{"compound": "cubic CoSe₂", "method": "OFR2", "net magnetization [μB per atom]": 0.32}
{"compound": "Li(H₂SeO₃)(HSeO₃)", "space_group": "Pc", "system": "with r2SCAN cell and atomic positions", "expt.": "optical gap 4.9 eV (single crystal, 298 K, approximate value, optical absorption edge)", "method": "HISS", "computed energy band gap [eV]": 6.60}
{"compound": "cubic Laves phase NbCr₂", "expt.": "volume 14.13 Å³/atom (diffraction)", "method": "r²SCAN+D3", "mean atomic volume [Å^3/atom]": 13.6}
{"compound": "demicheleite-(I) (BiSI)", "space_group": "Pnma", "system": "on the r2SCAN+rVV10 structure", "expt.": "smallest direct gap 1.63 eV (room-temperature photoluminescence peak)", "method": "CAM-B3LYP", "computed direct band gap [eV]": 4.99}
{"compound": "K3Ta2AsSe11", "space_group": "Cc", "system": "on the r2SCAN+rVV10 structure", "method": "G0W0@HSE06", "computed energy band gap [eV]": 2.58}
{"compound": "calcite-type GaBO₃", "system": "with r2SCAN cell and atomic positions", "method": "HSE06", "computed energy band gap [eV]": 6.26}
{"compound": "LiBaF₃", "space_group": "Pm3̄m", "system": "geometry optimized at the r²SCAN+rVV10 level", "expt.": "refractive index 1.64 (at 193 nm)", "method": "r2SCAN", "remark": "of the electrons alone, at long wavelengths", "refractive index n": 1.59, "n_max − n_min": 0.000}
{"compound": "witherite (BaCO3)", "space_group": "Pnma", "expt.": "volume 15.22 Å³/atom (diffraction)", "method": "AM05", "mean atomic volume [Å^3/atom]": 15.3}
{"compound": "rutile-type OsO₂", "method": "HSE06+D3", "spin magnetic moment of Os [μB]": 0.86}
{"compound": "alpha-WB", "space_group": "I4₁/amd", "expt.": "formation enthalpy -17 kcal/mol (298 K)", "method": "r²SCAN+D4", "formation enthalpy [eV atom⁻¹]": -0.41}
{"compound": "CsBi₄Te₆", "space_group": "C2/m", "system": "geometry optimized at the r²SCAN+rVV10 level", "expt.": "band gap 0.1 eV (approximate value)", "method": "r²SCAN+rVV10 with independent particles and HSE06's gap, where absorption reaches 1 per μm", "computed optical (excitonic) gap [eV]": 1.00}
{"compound": "TlAgSe₂", "space_group": "P3̄1m", "expt.": "TlAgSe2 (phase not stated): band gap 0.72 eV", "method": "r²SCAN+rVV10, corrected for spin-orbit coupling", "computed energy band gap [eV]": 0.00}
{"compound": "CaGeO₃ perovskite", "space_group": "Pnma", "expt.": "volume 10.32 Å³/atom (diffraction)", "method": "revTPSS", "mean atomic volume [Å^3/atom]": 10.5}
{"compound": "rutile MnF₂", "expt.": "band gap 9.0 eV (rutile)", "method": "B3LYP", "computed direct band gap [eV]": 4.94}
{"compound": "orthorhombic CuFe₂S₃", "method": "AM05", "remark": "it relaxed far from the starting structure", "G (polycrystalline average) [GPa]": 29.9, "E_iso [GPa]": 77.3, "isotropic Poisson's ratio": 0.293, "elastic stiffness constant C11 [GPa]": 134, "elastic stiffness constant C12 [GPa]": 22.1, "elastic stiffness constant C13 [GPa]": 40.3}
{"compound": "KB₆", "space_group": "Pm3̄m", "method": "PBEsol", "mean atomic volume [Å^3/atom]": 10.6}
{"compound": "CeOs₄P₁₂", "space_group": "Im3̄", "method": "PBEsol", "net magnetization [μB per atom]": 0.00}
{"compound": "MnP-type NiSi", "space_group": "Pnma", "expt.": "formation enthalpy -0.44448 eV/atom", "method": "BEEF-vdW", "formation enthalpy [eV atom⁻¹]": -0.45}
{"compound": "CdI2-type VCl₂", "method": "HSE06+D3", "computed direct band gap [eV]": 4.31}
{"compound": "orthorhombic IrSi", "expt.": "formation enthalpy -128 kJ/mol, or -0.661 eV/atom (298 K)", "method": "optB88-vdW", "formation enthalpy [eV atom⁻¹]": -0.61}
{"compound": "full-Heusler Co₂FeSi", "expt.": "a = 5.658 Å (L2_1)", "method": "r²SCAN+D3", "a-axis length [Å]": 5.576}
{"compound": "C15 LuIr₂", "expt.": "volume 17.18 Å³/atom (diffraction)", "method": "PBE0", "mean atomic volume [Å^3/atom]": 17.3}
{"compound": "CeNiC₂", "space_group": "Amm2", "method": "AM05, Reuss's bound, as under hydrostatic pressure", "incompressibility [GPa]": 162}
{"compound": "La₄Cu₆MnS₁₀", "space_group": "P1̄", "method": "r²SCAN0", "remark": "in its own antiferromagnetic order", "net magnetization [μB per atom]": 0.00}
{"compound": "C15 YIr₂", "space_group": "Fd3̄m", "expt.": "a = 7.5 Å (diffraction)", "method": "BLYP", "a-axis length [Å]": 7.692}
{"compound": "Mg₃Al₂Si₃O₁₂", "space_group": "Ia3̄d", "expt.": "shear modulus 92 GPa (295 K, Voigt-Reuss-Hill average of measured elastic constants), Poisson's ratio 0.274 (295 K, Voigt-Reuss-Hill average of measured elastic constants), C11 296.2 GPa (garnet, Brillouin scattering), C12 117 GPa (pyrope, garnet, single crystal, 298 K)", "method": "optB86b-vdW", "G (polycrystalline average) [GPa]": 88.3, "E_iso [GPa]": 225, "isotropic Poisson's ratio": 0.273, "elastic stiffness constant C11 [GPa]": 285, "elastic stiffness constant C12 [GPa]": 105, "elastic stiffness constant C13 [GPa]": 105}
{"compound": "chalcopyrite AgGaS2", "space_group": "I-42d", "system": "on the r2SCAN structure", "expt.": "band gap 2.64 eV (chalcopyrite)", "method": "G0W0@r²SCAN", "computed energy band gap [eV]": 2.42}
{"compound": "InP", "system": "geometry optimized at the r²SCAN+rVV10 level", "expt.": "refractive index 3.22 (at 1239 nm)", "method": "PBEsol", "remark": "on the structure from r²SCAN+rVV10, of the electrons alone, at long wavelengths", "refractive index n": 3.41, "n_max − n_min": 0.000}
{"compound": "monoclinic TlGaSe₂", "space_group": "C2/c", "system": "geometry optimized at the r²SCAN+rVV10 level", "method": "DD-r²SCANH with spin-orbit coupling", "computed direct band gap [eV]": 2.00}
{"compound": "orthorhombic LiGaS₂", "expt.": "volume 19.90 Å³/atom (diffraction)", "method": "LDA", "mean atomic volume [Å^3/atom]": 19.0}
{"compound": "pyrochlore Yb₂Ti₂O₇", "expt.": "bulk modulus 219 GPa (high-pressure X-ray diffraction)", "method": "PBE0", "incompressibility [GPa]": 212}
{"compound": "NaCl-type CeS", "expt.": "formation enthalpy -459.4 kJ/mol, or -2.381 eV/atom (298 K)", "method": "r²SCANh", "formation enthalpy [eV atom⁻¹]": -2.49}